Calculated properties

Calculations on hexagonal In3FeO6 (#187) with r²SCAN yield a μ_0M (r2SCAN) of 0.00 T.

With r²SCAN+U, we obtain for monoclinic FePO4 (#7) a highest magnetic moment on any atom of 3.85 μ_B, a μ_0M of 0.00 T and an energy by which FM order is favored over the best competing order of -14 meV per magnetic atom. In the lab, FePO4 (Pnma) shows an ordered moment of 4.15 μB (for Fe, at 2 K, by neutron diffraction, on a powder).